crystal  space group  system  method  result  experimental value
cubic LaSCl  F-43m  -  r2SCAN+rVV10  formation energy -2.63 eV/atom  -
hexagonal GaVO3  P63/mmc  (0001) face  r2SCAN+U  adsorption energy of NH3 on a metal or metalloid ion -1.68 eV  -
Mg2RuH6  Fm-3m  -  r2SCAN+rVV10  density 3.62 g/cm³; energy above competing phases -103 meV/atom; cohesive energy 3.11 eV/atom  -
triclinic Rb11Hg(COS)(OCN)11  P1  -  r2SCANh  volume 18.9 Å³/atom  -
hexagonal Be3Ta2N4  P63/mmc  -  r2SCAN meta-GGA  volume 8.5 Å³/atom  -
tetragonal ordered Mg0.25Cd0.75Te  I-42m  -  r2SCAN meta-GGA  shear modulus 14 GPa; Young's modulus 37 GPa  -
rhombohedral Ba3Y2O6  R-3c  -  HSE06 hybrid DFT  calculated least direct gap 5.00 eV  -
cubic Ag3In2(PO4)3  Ia-3d  substitutional nitrogen impurity at the oxygen site  r2SCAN, against HSE06's band edges  defect's acceptor level, above the valence-band top 2.16 eV; depth of N's deepest level 1.44 eV  -
Ti3Ge3Sb2As  P4/nmm  -  r2SCAN meta-GGA  formation energy -0.48 eV/atom  -
trigonal Ta2Mo3Ni7P11S2  P3m1  -  r2SCAN meta-GGA  magnetic moment 0.00 μB/atom  -
MgCO3  Pnma  (001) surface, atoms: as cut  band alignment in G0W0 (on r2SCAN's bands)  ionisation energy by G0W0 11.42 eV; electron affinity by G0W0 2.81 eV  -
cubic ThIr2  Fd-3m  -  r2SCAN meta-GGA  volume 18.8 Å³/atom  volume = 18.60 Å³/atom (diffraction)
hexagonal Al2Cr3N6  P6322  (11-20) face  r2SCAN meta-GGA  surface energy 2.56 J/m2  -
triclinic La2B4O9  P-1  -  an estimate of Ce³⁺'s light (PBEsol ΔSCF and a learned potential's force constants)  estimated Stokes shift of Ce³⁺ 0.44 eV; estimated width of each of Ce³⁺'s two emission bands at 300 K 272 meV  -
hexagonal Ti2WMoC4  P63mc  -  r2SCAN meta-GGA  magnetic moment 0.00 μB/atom  -
triclinic LiMgSn2Ta3WO16  P1  -  r2SCAN meta-GGA  density 7.54 g/cm³; cohesive energy 6.23 eV/atom  -
monoclinic Ga2Si5O13  C2/c  -  HSE06 hybrid DFT  calculated band gap 6.74 eV  -
rhombohedral Na8HfSi6O18  R-3m  -  r2SCAN meta-GGA  density 3.38 g/cm³; energy above competing phases -8 meV/atom; cohesive energy 5.63 eV/atom  -
orthorhombic Al3BO6  Pnma  -  HSE06 hybrid DFT  calculated least direct gap 7.75 eV  -
PtGeSe  P213  -  DD-RSH-CAM with spin-orbit coupling  calculated excess of the least direct gap over the band gap by DD-RSH-CAM 0.48 eV  -
cubic AcOsGe3  Pm-3n  -  r2SCAN meta-GGA  density 10.34 g/cm³; energy above competing phases 133 meV/atom; cohesive energy 5.04 eV/atom; states at Fermi level 0.44 per eV per atom  -
cubic SrB3C3  Pm-3n  -  r2SCAN meta-GGA  shear modulus 169 GPa; Young's modulus 407 GPa  -
MoGa2  Fddd  -  PBE0  magnetic moment 0.00 μB/atom  -
Ba4In2Te2S5  P4/mbm  -  HSE06 hybrid DFT  calculated band gap 2.90 eV  -